- molybdenum (space group Im-3m), +3% axial strain in the [001] direction: HSE12s calculated Eg 0.00 eV [lab value: unstrained Mo (Im-3m): band gap 0 eV (a metal, no gap)]
- Au2Si (space group Cmcm): sX-LDA calculated Eg 0.00 eV
- LaNiAl4Ge2 (space group R-3m), -2% (0001) biaxial strain: HSE06 calculated Eg 0.00 eV
- Ba2ZnCu (space group P4/mmm): PBEsol calculated Eg 0.00 eV
- RbLiSe (space group P4/nmm): HSE06 calculated Eg 3.44 eV
- PMCA CZTS, -3.6% (001) biaxial strain: r2SCAN calculated Eg 0.21 eV
- Al3NPAs (space group Imm2), -3% (001) biaxial strain: revTPSS calculated Eg 0.00 eV
- Cd2HgZnSTe3 (space group Amm2): r2SCANh+SOC calculated Eg 0.50 eV
- Si2GeO6 (space group Cc): r2SCAN+D3(BJ)-ATM calculated Eg 5.61 eV
- Y2ZnGa3Al4 (space group P-4m2): HISS calculated Eg 0.00 eV
- Ta6IrPd (space group I4/mmm): rVV10 calculated Eg 0.00 eV
- ZrSc (space group Pmma), 3/3 superlattice: r2SCAN calculated Eg 0.00 eV
- MgHgO2 (space group R-3m): PBEsol calculated Eg 1.90 eV
- LaAlGa2O6 (space group R-3): HSE06 calculated Eg 5.40 eV
- NaScS2 (space group P-3m1): evGW0@r2SCAN calculated Eg 3.82 eV
- Sc3AlN4 (space group R-3m), +1% (0001) biaxial strain: HSE06 calculated Eg 1.22 eV
- La4O4BrClI2 (space group I4mm): AM05 (remark: doubtful: it relaxed to a cell whose proportions differ from the given one's by over 8%) calculated Eg 3.43 eV
- Ca2OS (space group R-3m): r2SCAN+D3(BJ) calculated Eg 2.72 eV
- magnesium peroxide (space group Pa-3), +3% [001] uniaxial strain, lateral dimensions fixed: HSE06 calculated Eg 6.37 eV [lab value: MgO2 (Pa-3): optical gap 4.41 eV (nanostructure, UV-Vis absorption)]
- HfAuAl (space group F-43m): HSE06 calculated Eg 0.99 eV
- Rb3K3TeS2Se3 (space group R3): HSE06 calculated Eg 1.80 eV
- Li2CdSiSe2STe (space group Cm): DD-r2SCANH calculated Eg 3.08 eV
- BaCF (space group C2/m), (001)-plane biaxial strain: +2.4%, cell clamped out of plane: r2SCAN calculated Eg 3.63 eV
- MgYCu2 (space group Fm-3m), constrained to the MgYAu2 lattice: PBEsol calculated Eg 0.00 eV